Simulation summary

With DFT-r2SCAN, we obtain for NiY2S [Cmcm] an average Bader volume of Y of 16.3 Å^3, an average Bader volume of Ni of 24.3 Å^3 and an average Bader volume of S of 26.6 Å^3.

With DFT-r2SCAN, we obtain for CaMg2Zn [Cmcm] a maximum ρλ over the transport axes of 20.3 ×10⁻¹⁶ Ω m².

With DFT-r2SCAN, we obtain for PmNdO2S [P3m1] an electron DOS mass mde of 1.0 m_e, a conduction band effective density of states Nc at 300 K of 2.7e+19 cm⁻³, an energy of the next conduction band above the lowest one of 2.08 eV, a hole mass of 1.3 m_e, a density of states effective mass of holes of 2.8 m_e and an effective density of states at the valence band edge at 300 K of 1.2e+20 cm⁻³.

With DFT-r2SCAN, we obtain for Pt9CuSb2 [P4/mmm] a reflectivity at 450 nm of 62 %, a reflectivity at 550 nm of 62 %, a reflectivity at 633 nm of 63 % and a reflectivity at 650 nm of 63 %.

Measurements on ZnSrO2 (Pnma) find a volume of 13.90 Å³/atom (diffraction). With DFT-r2SCAN, we obtain for ZnSrO2 [I-42d] a cell volume per atom of 14 Å³/atom.

Calculations on SnZnIr2 [I4/mmm] with DFT-r2SCAN yield a mean net atomic charge of Ir from Bader analysis of -0.85 e, a mean net atomic charge of Zn from Bader analysis of 0.65 e and a mean net atomic charge of Sn from Bader analysis of 1.06 e.

Calculations on ErH3 [P-3c1] with DFT-r2SCAN yield a B/G of 1.41, a longitudinal sound velocity vL of 4.69 km s⁻¹, a transverse sound velocity of 2.83 km s⁻¹, an average sound velocity of 3.13 km s⁻¹, a Debye temperature of 447 K and a minimum lattice thermal conductivity of 1.3 W/m-K.

Calculations on MgHfIrGa [F-43m] with DFT-r2SCAN yield a λ at the reflectance dip of 400 nm and a reflectance at the dip minimum of 41 %.

Calculations on Fe6RhPd [Cmmm] with DFT-r2SCAN yield a magnetic moment per atom of 2.4 μB per atom.

With DFT-r2SCAN, we obtain for Ca3Si2O6(OH)2·2H2O [Cc] a shortest H–O bond length of 0.98 Å, a shortest Si–O bond length of 1.61 Å and a shortest Ca–O bond length of 2.31 Å.

Calculations on Mg2B24C [P-4n2] with DFT-r2SCAN yield an ab-plane hole mass of 2.2 m_e and a hole effective mass along [001] of 0.40 m_e.

With r²SCAN+rVV10 shifted to the HSE06 gap, we obtain for Ag2CO2Br2 [C2/m] a direct absorption edge (α = 1 μm⁻¹) of 3.04 eV, a theoretical absorption onset relative to the band gap of 0.03 eV, a direct absorption edge (α = 10 μm⁻¹) of 5.05 eV, a direct optical absorption coefficient α at λ = 589 nm of 0.00 per μm and an ideal PCE at 0.5 μm absorber thickness (direct transitions only) of 4.0 %.

With DFT-r2SCAN, we obtain for Pt4La3Si2 [C2/m] an electric field gradient Vzz at Si of 2.70 ×10²¹ V/m² and a ηQ(Si) of 0.11.

With DFT-HSE06, we obtain for ordered In0.5Ga2.5As2 [R3m] a theoretical Eg^SOC of 0.00 eV.

With DFT-r2SCAN, we obtain for Ga4Pd5Ba2 [Fmmm] a L* (CIELAB colour) of 80, an a* value of -2, a b* of 17 and a chroma in the CIE L*a*b* colour space of 17.

With DFT-r2SCAN, we obtain for Sc2S3 [Pnma] an energy separation ΔE to the next valence band of 0.04 eV.

With r²SCAN+rVV10, we obtain for C11H12O5S [P-1] a formation energy per atom of -0.4 eV atom⁻¹.

With DFT-r2SCAN, we obtain for ReMgBa2N4 [P2_1/m] an imaginary part of the dielectric constant due to interband transitions at 3 eV of 0.71 and an imaginary part of the dielectric constant due to interband transitions at 5 eV of 5.2.

Calculations on IrBi2Se4Cl [C2/m] with r²SCAN+rVV10 yield a me* at 6° from the ab-plane normal of 0.19 m_e, a me* along b of 0.41 m_e and an electron m* at 6° relative to the a axis of 0.43 m_e.

With DFT-r2SCAN, we obtain for Al5AgPtCa [Imm2] (remark: metallic, and in good metals electrons carry most of the heat) a B/G of 1.87, a longitudinal sound velocity vL of 5.37 km s⁻¹, a transverse sound velocity of 3.00 km s⁻¹, an average sound velocity of 3.34 km s⁻¹, a Debye temperature of 375 K and a minimum lattice thermal conductivity of 0.90 W/m-K.

Calculations on Hg4SiS6 [Cc] with DFT-r2SCAN yield a bulk modulus B0 of 40 GPa.

Calculations on cubic double perovskite BiYBa2O6 with DFT-r2SCAN yield an electric field gradient Vzz at Ba of 0.00 ×10²¹ V/m², an electric field gradient Vzz at Y of 0.00 ×10²¹ V/m², an electric field gradient Vzz at Bi of 0.00 ×10²¹ V/m², an electric field gradient Vzz at O of 7.43 ×10²¹ V/m², a ηQ(O) of 0.00 and an O quadrupolar coupling constant CQ (absolute value) of 4.60 MHz.

Calculations on C20H20I2N8 [P-1] with r²SCAN+rVV10 yield a second-order elastic constant C45 of -13.7 GPa, a second-order elastic constant C46 of 4.9 GPa and a second-order elastic constant C56 of -8.2 GPa.

Calculations on La2Pd3Ga4Si [P-4m2] with DFT-r2SCAN yield a formation energy per atom of -0.8 eV atom⁻¹.